Calculated properties

When Bi2Ni2YMg in No. 164 is calculated with AM05, the volume is 20 Å³/atom.
When AlV in No. 11 is calculated with r²SCAN, the volume is 14 Å³/atom.
When Sc3AlN4 in Amm2 is calculated with LDA, the volume is 13 Å³/atom.
When SiO2 in R32 (at 10 GPa) is calculated with GGA-PBEsol, the volume is 14 Å³/atom. In experiments on SiO2 (P3221) at ambient pressure, the volume is 13.03 Å³/atom (diffraction).
When BiCdBaK2Sb in No. 24 is calculated with r²SCAN, the volume is 41 Å³/atom.
When Al2Mg2S3Te2 in No. 164 is calculated with MACE-MPA-0+D3(BJ) (machine-learned potential), the volume is 24 Å³/atom.
When MgCsSb in No. 129 is calculated with PET-OMat-S+D3(BJ) (machine-learned potential), the volume is 35 Å³/atom.
We ran GGA-PBEsol on Ta2Se5 in C2/m and found that its volume is 33 Å³/atom.
We ran LDA on Ge2Si in No. 156 and found that its volume is 21 Å³/atom.
When ScBi2InO6 in R3 is calculated with r²SCAN, the volume is 14 Å³/atom.
When CsLi2Bi in Pmmn is calculated with HSE, the volume is 34 Å³/atom.
We ran SevenNet-0 (machine-learned potential) on Mg2Nb2Se7 in C2/m and found that its volume is 29 Å³/atom.
We ran r2SCAN+SOC on GaSnCsCl6 in No. 149 and found that its volume is 35 Å³/atom.
We ran r2SCAN+D3(BJ)-ATM on BiLiRbCs in No. 11 and found that its volume is 42 Å³/atom.
We ran r²SCAN on Al6N2P2SbAs in No. 1 and found that its volume is 18 Å³/atom.
We ran PET-OMat-S (machine-learned potential) on LuNi4Au in F-43m and found that its volume is 14 Å³/atom.
When Ag8CuNi in Cmmm (-3% biaxial strain in the (001) plane) is calculated with HSE, the volume is 16 Å³/atom.
We ran HSEsol+SOC on CaSF in No. 12 and found that its volume is 17 Å³/atom.
We ran rSCAN on Tl2Pt3Sr in No. 191 and found that its volume is 22 Å³/atom.
We ran rMS-RPBEl on ZnPt2Sc in No. 69 and found that its volume is 16 Å³/atom.
When CrC in No. 225 (ε_biax = -1.6% in the (110) plane) is calculated with PET-OMat-S (machine-learned potential), the volume is 8 Å³/atom.
When Ni2ScP2 in No. 139 is calculated with GGA-PBEsol, the volume is 13 Å³/atom.
When ordered In0.25Ga0.75P0.75Sb0.25 in No. 156 (ε_biax = +1.6% in the (11-20) plane) is calculated with r2SCAN+D3(BJ)-ATM+SOC, the volume is 24 Å³/atom.
When PtSbSe in No. 31 is calculated with PET-MAD-S 1.6 (machine-learned potential), the volume is 23 Å³/atom.
We ran GGA-PBEsol on ordered In0.5Al0.5P0.5Sb0.5 in No. 6 and found that its volume is 27 Å³/atom.
We ran GGA-PBEsol on PtFrO2 in No. 63 and found that its volume is 25 Å³/atom.
When MgRhCuZn in Pmmm is calculated with HISS, the volume is 14 Å³/atom.
We ran optB88-vdW on ordered Sn0.25Ge0.75O2 in No. 71 and found that its volume is 11 Å³/atom.
We ran r²SCAN on ordered ZnSe0.125Te0.875 in No. 156 and found that its volume is 28 Å³/atom.
When ordered Si0.5Ge0.1Sn0.4 in No. 119 (at a pressure of 4 GPa) is calculated with LDA, the volume is 24 Å³/atom.
We ran HSE12 on NiCo2Fe6Si3 in No. 44 and found that its volume is 11 Å³/atom.
We ran GGA-PBEsol on ordered Sn0.875Si0.125 in No. 160 and found that its volume is 33 Å³/atom.